Computed values

formula, space group, case, experiment, method, remark, result
cubic MnSe (manganese selenide), "Fm-3m, cubic", "(001) slab, thickness t = 7.7 Å", -, DFT (LDA), -, magnetic moment 2.1 μ_B/atom
PdAu, -, "(11-20)-oriented film, thickness t ≈ 8 Å", -, DFT-PBEsol, -, average DOS within approximately ±0.2 eV of the Fermi level 0.935 states/eV per atom
trigonal W₂Nb₂SeS₃Te₄, "P3m1, trigonal", -, -, r2SCAN+rVV10+SOC, "doubtful: the average over energy may be far from the value at the Fermi level itself, and can even change the other way", average DOS within approximately ±0.4 eV of the Fermi level 0.426 states/eV per atom
trigonal TiSiC₂, "P3m1, trigonal", "neutral vacant Si site (Va_{Si}), 36-site supercell", -, DFT-r2SCAN, -, theoretical widest band gap in the vicinity of the Fermi level 0.594 eV; theoretical energy of the lowest unoccupied state relative to the highest occupied state 0.065 eV
AlB7N8, Cm, "neutral B vacancy (site 3 of 7), 48-atom cell", -, optB88-vdW, "doubtful: the moment doesn't fit the electron count, so bands are partly filled on this k-mesh", net spin magnetic moment per cell 2.507 Bohr magnetons; maximum spin magnetic moment on a single atom 0.596 Bohr magnetons
hexagonal AgCl (silver chloride), "P6₃mc, hexagonal", -, "AgCl (Fm-3m): formation enthalpy = -127.1 kJ/mol, or -0.6587 eV/atom (298 K)", DFT-PBEsol, -, E_f -0.4 eV/atom
monoclinic Ba₂LaNbO₆(010) surface, "C2/m, monoclinic", thickness t = 6.1 Å, -, DFT-PBEsol, -, VBM depth below vacuum 4.6 eV
GeSi2C2Sn, P3m1, -, -, DFT-PBE, -, unit-cell parameter a 3.524 Å; cell length c 8.818 Å; crystal density 4.756 g/cm³; average nearest-neighbor distance 2.003 Å; min. internuclear distance 1.868 Å
monoclinic Hf₄TaNb₃Re₄, "P2/m, monoclinic", -, -, SevenNet-0 (machine-learned potential), -, E_f -0.2 eV/atom
tetragonal KInS₂, "I-42d, tetragonal", -, KInS2 (C2/c): volume = 27.91 Å³/atom (diffraction), PET-OMAD-S (machine-learned potential), -, V/N 28 Å³/atom
AlN (aluminum nitride), -, "(10-10) slab, thickness t = 10.8 Å", "AlN (wurtzite, P63mc): electron affinity = 1.9 eV (298 K)", HSE06@PBE, -, electron affinity χ 2.7 eV
monoclinic SnGe₄SiN₈, "C2/m, monoclinic", "C-on-N substitution (C_{N}) (next to 3 Ge and 1 Si), 6.25% C doping", -, PBE0, "doubtful: the k-mesh, or the interpolation on it, may be too coarse", theoretical widest band gap in the vicinity of the Fermi level 1.149 eV; theoretical energy of the lowest unoccupied state relative to the highest occupied state 0.000 eV
trigonal LiSbTe₂(11-20) surface, "P-3m1, trigonal", thickness t = 6.4 Å, -, DFT-PBE, -, electron affinity χ 4.7 eV
SnSi2C3, Imm2, "(100) surface, 9.7 Å film", -, DFT-PBE, -, electron affinity χ 4.8 eV
TaSn4S10, P-3m1, "neutral S vacancy (site 3 of 5), 45-atom cell", -, rVV10, -, average outward relaxation of the first-neighbor shell around the defect -0.049 Å; maximum host-atom displacement 0.112 Å
HfTiO4, P-421m, "(100) surface, 4.8 Å film", -, PET-OMat-S (machine-learned potential), -, γ_surf 0.8 J/m^2
Ga₂Se₃ (gallium(III) selenide), -, "(010)-oriented film, thickness t ≈ 12 Å", -, DFT-PBEsol, -, VBM depth below vacuum 5.4 eV
cubic LiIrAl₂, "Fm-3m, cubic", "neutral vacant Ir site (Va_{Ir}), pure-element reservoirs, 32-atom supercell", -, DFT-PBE, -, energy of formation 3.2 eV
Ge4Si3C, Cm, -, -, DFT-PBEsol, -, unit-cell parameter a 13.82 Å; unit-cell parameter b 3.761 Å; cell length c 6.455 Å; crystal density 4.299 g/cm³; average nearest-neighbor distance 2.181 Å; interaxial angle β in the conventional cell 117.1 deg
trigonal NbVC, "P3m1, trigonal", -, -, DFT (LDA), doubtful: it includes the strain energy of another functional's geometry, E_f -0.5 eV/atom
L11 PtCu, R-3m, -, -, MEAM (force field), -, V/N 14 Å³/atom
cubic cadmium sulfide, "F-43m, cubic", -, "electronic permittivity = 5.27 (zincblende), refractive index = 2.5 (hawleyite, at 589 nm)", DFT-PBEsol, doubtful, ε∞ (isotropic average) 6.525; static refractive index n(0) averaged over directions 2.554
trigonal InGaN₂, "P3m1, trigonal", "O-on-N substitution (O_{N}) (next to 1 Ga and 3 In), biaxially strained by +0.75% in the ordered crystal's own (0001) plane, 1 out of 18", -, LAK, doubtful: it includes the strain energy of another functional's geometry, energy of substitution -2.1 eV
InAs (indium arsenide), -, "neutral vacant In site (Va_{In}), 32-site supercell", -, PBE+D3, -, theoretical energy of the lowest unoccupied state relative to the highest occupied state 0.000 eV